Computed values

Q: What does vdW-DF-cx give for cubic VPt3 (#221) (remark: doubtful)?
A: The net moment is 0.31 μB per atom.
As measured, it has a saturation moment per atom of 0.025 μB (4.2 K, high-field magnetization to 150 kOe).

Q: What does TM give for CoCu (Pm-3m)?
A: The net moment is 0.77 μB per atom.

Q: What does OFR2 give for monoclinic Sr4MnCuO6 (#12)?
A: The net moment is 0.33 μB per atom.

Task: estimate the GGA-PBEsol result for tetragonal CaCoSn (#129).
Answer: net moment 0.19 μB per atom

Task: estimate the GGA-PBEsol result for monoclinic MnCu2SnTe3Se (#8).
Answer: net moment 0.56 μB per atom

Q: What does HSE give for tetragonal Ba2MnO2Cl2 (#139) (remark: not the ground state)?
A: The net moment is 0.71 μB per atom.

Task: estimate the GGA-PBEsol result for hexagonal CrPb2 (#181).
Answer: net moment 1.36 μB per atom

Q: What does GGA-PBEsol give for monoclinic Ag2TiCrS4 (#10) (remark: doubtful: a reported test of magnetic order or of stability may not show what is said of it)?
A: The net moment is 0.27 μB per atom.